First-principles data

Q: What does HSE06 give for CaNiSi2 [Cmmm]?
A: The heat of formation is -0.55 eV/atom.

Task: estimate the r2SCAN result for SnPt3Te8 [P2/m] (-3% biaxial strain in the (010) plane).
Answer: a 6.837 Å, lattice constant b 4.132 Å, unit-cell edge length c 11.32 Å, volumetric mass density 8.954 g/cm^3, mean distance to the closest neighbouring atom 2.708 Å and d_min(Sn–first shell) 2.863 Å

Task: estimate the PET-MAD-S 1.6 (machine-learned potential) result for ordered Cd0.75Mg0.25S0.25Se0.75 [P3m1].
Answer: heat of formation -0.97 eV/atom

Q: What does HSE06 give for V2Cu3Pd3 [Fmmm]?
A: The v_L (polycrystal) is 4.726 km/s, the shear sound speed (polycrystalline) is 2.422 km/s and the Θ_D (elastic) is 332.8 K.

Task: estimate the HSE06 result for HfCuSiAs [P4/nmm].
Answer: DOS near E_F (about ±0.2 eV) 0.102 states/eV per atom

Task: estimate the AM05 result for ZrTi2PdSi4 [Pm] (+1.6% biaxial strain in the (010) plane).
Answer: DOS near E_F (about ±0.2 eV) 0.471 states/eV per atom

Task: estimate the PBEsol result for Mn3Zn11 [Immm] (-3% biaxial strain in the (001) plane).
Answer: net spin moment 0.55 μB per atom

Q: What does OFR2 give for ReAl [Pm-3m] (on the lattice of MnAl)?
A: The DOS near E_F (about ±0.2 eV) is 0.873 states/eV per atom and the avg. Fermi velocity v_F is 6.610 10⁵ m/s.

Task: estimate the PBEsol result for LaLu2O4 [Cmcm].
Answer: heat of formation -3.33 eV/atom

Task: estimate the rVV10 result for As2TeSeBr2 [Cm].
Answer: heat of formation -0.29 eV/atom

Task: estimate the PBEsol result for TiSiO4 [Cmmm].
Answer: heat of formation -2.93 eV/atom

Task: estimate the SevenNet-l3i5 (machine-learned potential) result for BaIrRhO6 [P-31m].
Answer: bulk modulus K 76 GPa

Q: What does r2SCAN give for SrSnHf2O6 [R3]?
A: The single-crystal elastic constant C13 is 44.19 GPa, the single-crystal elastic constant C33 is 60.75 GPa, the single-crystal elastic constant C44 is 30.61 GPa, the Poisson's ratio (Voigt–Reuss–Hill average) is 0.288, the v_L (polycrystal) is 4.205 km/s and the shear sound speed (polycrystalline) is 2.295 km/s.

Q: What does B1WC give for stannite Cu2CdSnSe4 [I-42m]?
A: The calculated smallest valence-to-conduction band gap at the same k-point is 0.520 eV.
Measurements on it find a band gap of 0.96 eV.

Q: What does MS2 give for Cs4CrTe4 [I-42m]?
A: The net spin moment is 0.22 μB per atom.

Task: estimate the r2SCAN result for FeNbF6 [Fm-3m] (at 4.5 GPa).
Answer: volume 15.3 Å³/atom
Experiment gives FeNbF6 (R-3) at ambient pressure a volume of 14.85 Å³/atom (diffraction).